DFT results

RbFeS₂O₈ (P-3) by r2SCAN meta-GGA → largest atomic moment 3.99 μB, magnetisation 0.00 T, lead of parallel spins over the best other order -8 meV per magnetic atom
BaGa2GeSe6 (P1), no spin by r²SCAN+rVV10 → theoretical band gap 1.83 eV [lab value: BaGa2GeSe6 (trigonal, R3): band gap 2.22 eV]
MgCuN (I4/mmm) by HSE06 hybrid DFT → volume 13.1 Å³ per atom
Li3Rh3O8 (R-3m) by r2SCAN meta-GGA → energy of formation -1.29 eV per atom
Cu₂Pt₃Eu (P6/mmm) by r2SCAN meta-GGA → energy of formation -0.62 eV per atom
VTlCl₂F (Cmcm) by r²SCAN+rVV10 → volume 21.6 Å³ per atom
CdGeN₂ (I-42d) by r2SCAN meta-GGA → net moment 0.00 μB per atom
GdAs (Fm-3m) by r2SCAN meta-GGA → volume 25.5 Å³ per atom [lab value: volume 25.08 Å³/atom (diffraction)]
TiCaO₃ (P4/mbm) by HSE06 hybrid DFT → energy of formation -3.25 eV per atom [lab value: TiCaO3 (perovskite, Pnma): formation enthalpy -1660.8 kJ/mol (298 K)]
PdEu₃CaN₂ (R3m) by r2SCAN meta-GGA (remark: the magnetic order is undecided) → largest atomic moment 6.57 μB, magnetisation 0.00 T, size of the spin polarisation at Fermi level 0.0 %, lead of parallel spins over the best other order -1 meV per magnetic atom
RbXeF₃ (P6₃/mmc) by HSE06 hybrid DFT → theoretical band gap 2.98 eV
TcTi₂O₆ (Imm2) by r²SCAN+U → largest atomic moment 1.55 μB, magnetisation 0.00 T, lead of parallel spins over the best other order -79 meV per magnetic atom
GaNbO4 (P21212) by r2SCAN meta-GGA → shear modulus 57 GPa, Young's modulus 155 GPa
CuNaK₂Cl₆ (Fm-3m) by r²SCAN+rVV10 → density 2.56 g/cm³, energy above competing phases 47 meV/atom, cohesive energy 3.08 eV/atom
MnF₂ (P-31m) by DFT (PBE) → largest atomic moment 4.20 μB, magnetisation 0.49 T, lead of parallel spins over the best other order -54 meV per magnetic atom [lab value: MnF2 (rutile, P42/mnm): ordered moment 5.04 μB (single crystal, for Mn, high-energy nonresonant magnetic x-ray diffraction)]
Cu₄KTe₄ (Pmma) by r2SCAN meta-GGA → volume 28.1 Å³ per atom
Co₃Mn₃LiP₄ (P-6m2) by DFT-LDA → energy of formation -0.73 eV per atom
SnCo₂Sc₂ (P4/mbm), spin polarization neglected by r2SCAN meta-GGA → energy of formation -0.26 eV per atom
InTl₂Th (P4/mmm) by r2SCAN meta-GGA → net moment 0.00 μB per atom
CuAgK₂O₄ (Amm2) by r2SCAN meta-GGA → volume 18.1 Å³ per atom
VFe₃O₆ (R-3), transition: Curie by r²SCAN+U fit to orders, mean field → mean-field Curie temperature by the fit to orders 931 K
HgYCsTe₃ (Cmcm) by HSEsol → energy of formation -1.19 eV per atom
CrLi₂KF₆ (P4mm) by r²SCAN+U → theoretical band gap 3.15 eV
CuFe₁₃Pr₆ (I4/mcm) by r2SCAN meta-GGA → density 7.17 g/cm³, energy above competing phases 53 meV/atom, states at Fermi level 0.81 per eV per atom
KLuSe₂O₈ (R-3) by r2SCAN meta-GGA → net moment 0.00 μB per atom
SnHf₂O₆ (Pbcn) by r2SCAN meta-GGA → energy of formation -3.13 eV per atom
LaLiN₂ (Amm2) by r2SCAN meta-GGA → volume 12.9 Å³ per atom
Al₂Co₃Mn₃ (Pn-3m) by r2SCAN meta-GGA → energy of formation -0.32 eV per atom
LaSr₂SiCl₃ (P4/mmm) by r2SCAN meta-GGA → net moment 0.00 μB per atom
Os₃ZrB₂ (P6/mmm) by DFT (PBE) → energy of formation -0.33 eV per atom
Be₃FeMn₂ (R-3m) by DFT (PBE) → energy of formation -0.14 eV per atom
PtRb₂As₂ (Cmcm) by HSE06 hybrid DFT → energy of formation -0.59 eV per atom